Simulation summary

| Crystal | Space group | System | Method | Remark | Result | experiment |
|---|---|---|---|---|---|---|
| Re₂W₂SSe₇ | #156 | - | MACE-MPA-0 (machine-learned potential) | doubtful: it includes the strain energy of another functional's geometry | E_f -0.3 eV atom⁻¹ | - |
| ReTiSe₄ | #187 | - | DFT-LDA | - | net magnetization 0.0 Bohr magnetons per atom | - |
| Pb₂NaCsF₆ | #146 | - | SevenNet-0 (machine-learned potential) | - | shear modulus (VRH average) 8.97 GPa; modulus of elasticity (Hill average) 24.54 GPa; elastic stiffness coefficient c11 43.30 GPa; elastic stiffness coefficient c12 27.47 GPa; elastic stiffness coefficient c13 25.79 GPa; elastic stiffness coefficient c33 35.50 GPa | - |
| CuInCr4S8 | F-43m | - | DFT-LDA | - | largest local magnetic moment (spin contribution) 2.679 μ_B | ordered moment = 2.54 μB (A-site ordered spinel (breathing pyrochlore), for Cr, 2 K, powder neutron diffraction) |
| MgS | F-43m | - | DFT-LDA | - | computed direct band gap 3.217 eV | - |
| Re2SSe3 | P-3m1 | - | PBE+D3(BJ) | - | E_f -0.2 eV atom⁻¹ | - |
| Al₂ScInN₄ | #6 | - | PET-MAD-S 1.6 (machine-learned potential) | - | shear modulus (VRH average) 77.35 GPa; modulus of elasticity (Hill average) 201.8 GPa; isotropic Poisson ratio (VRH) 0.304; aggregate compressional wave velocity VP 7.842 km/s; transverse wave speed cT in a polycrystalline solid 4.160 km/s; Debye temperature from elastic constants 596.0 K | - |
| BAl2As2Sb | P3m1 | - | DFT (PBEsol) | - | DOS within ~0.2 eV of EF 0.105 states/eV per atom | - |
| WAl | #156 | - | r2SCAN meta-GGA | - | DOS within ~0.2 eV of EF 0.580 states/eV per atom | - |
| AlCuTa | #38 | at 2 GPa | r2SCAN meta-GGA | - | volume per atom 14 Å3/atom | - |
| K2CuFeBr6 | P4/mmm | - | DFT (PBE) | - | calculated density 3.912 g/cm^3; ⟨dNN⟩ 2.776 angstrom; unit-cell parameter a 5.192 angstrom; lattice parameter c 10.66 angstrom; mean first-shell distance at the Br site 2.583 angstrom | - |
| ordered Sb₂S₁.₅Se₁.₅ | - | isolated sheet, -1% biaxial strain in its plane | DFT (PBE) | doubtful | ionization energy 5.5 eV | - |
| NiCoF₄ | #65 | - | optB88-vdW | doubtful: it includes the strain energy of another functional's geometry | E_f -1.9 eV atom⁻¹ | - |
| ZnCaO₂ | #156 | -2% biaxial strain in the (0001) plane | PET-OMat-S (machine-learned potential) | - | E(ε) − E(0) 7.973 meV atom⁻¹; mean in-plane normal stress in the tension-positive convention -5.518 GPa | - |
| Ga4NP2As | Amm2 | at 8 GPa | GFN1-xTB (tight binding) | - | volume per atom 19 Å3/atom | - |
| SnMgPr₂O₆ | #123 | - | DFT (PBEsol) | - | volume per atom 12 Å3/atom | - |
| perovskite ZrBaS₃ | - | -4.5% biaxial strain in the (010) plane | GLLB-SC | - | computed band gap Eg 1.7 eV | unstrained ZrBaS3 (Pnma): band gap = 1.88 eV (powder, diffuse reflectance) |
| ordered Hf₀.₂₅Zr₀.₇₅Si | #51 | on the lattice of HfTi3Si4 | DFT (PBEsol) | - | DOS within ~0.4 eV of EF 0.391 states/eV per atom | - |
| normal spinel In₂MgO₄ | - | - | MACE-MPA-0 (machine-learned potential) | - | lowest zone-center optical phonon frequency (negative if imaginary) 75.89 cm^-1 | - |
| Al₅Nb₃ | #47 | - | r2SCAN meta-GGA | - | volume per atom 16 Å3/atom | - |
| NiCoFe₂B₄ | #6 | +5.4% shear strain between [001] and [010] | revTPSS | - | DOS within ~0.4 eV of EF 0.519 states/eV per atom; spin polarisation in the vicinity of the Fermi level -33.11 %; largest local magnetic moment (spin contribution) 0.922 μ_B; E(ε) − E(0) 15.16 meV atom⁻¹; shear stress 11.69 GPa | - |
| MgVPCl | P4/mmm | - | DFT (PBE) | - | unit-cell parameter a 3.725 angstrom; lattice parameter c 5.115 angstrom; calculated density 3.314 g/cm^3; ⟨dNN⟩ 2.558 angstrom; smallest first-neighbour distance of chlorine 2.558 angstrom; first-shell Cl bond distance (max.) 2.634 angstrom | - |
| AlGa₂As₃ | #44 | +1.5% biaxial strain in the (001) plane | DFT (PBEsol) | - | harmonic mean of the directional hole effective masses 0.107 m_0; E(ε) − E(0) 3.387 meV atom⁻¹; mean in-plane normal stress in the tension-positive convention 1.581 GPa | - |
| HfSnS4 | P-3m1 | -1.2% biaxial strain in the (0001) plane | PBE+D3(BJ) | - | out-of-plane strain normal to (0001) 0.639 % | - |
| SiO₂ | #9 | -3.6% uniaxial strain along [010] | r2SCAN meta-GGA | - | volume per atom 14 Å3/atom | unstrained SiO2 (Cc): volume = 14.74 Å³/atom (diffraction) |
| alpha-MoSi₂ | - | +0.75% biaxial strain in the (110) plane | MACE-MPA-0 (machine-learned potential) | - | E(ε) − E(0) 2.665 meV atom⁻¹; mean in-plane normal stress in the tension-positive convention 4.140 GPa | - |
| ZrAuKS₃ | #63 | - | LAK | doubtful | me* 0.86 m_0 | - |
| AlN | P63/mmc | - | DFT (PBEsol) | - | computed direct band gap 5.083 eV | AlN (F-43m): smallest direct gap = 5.93 eV (film, spectroscopic ellipsometry) |
| Al₂Co₃GeO₈ | #44 | - | DFT (PBEsol) | - | volume per atom 10 Å3/atom | - |
| Sc₄ZnMgO₈ | #216 | - | rigid-ion Morse (force field) | - | shear modulus (VRH average) 72.80 GPa; modulus of elasticity (Hill average) 190.1 GPa; elastic stiffness coefficient c11 241.8 GPa; elastic stiffness coefficient c12 123.5 GPa; elastic stiffness coefficient c44 83.64 GPa; isotropic Poisson ratio (VRH) 0.305 | - |
| AlGaInN₃ | #8 | +1.2% uniaxial strain along [100] | PET-MAD-S 1.6 (machine-learned potential) | - | volume per atom 12 Å3/atom | - |
| AlNi₃Fe₃Sb | #38 | -1.5% biaxial strain in the (001) plane | SevenNet-l3i5 (machine-learned potential) | - | volume per atom 12 Å3/atom | - |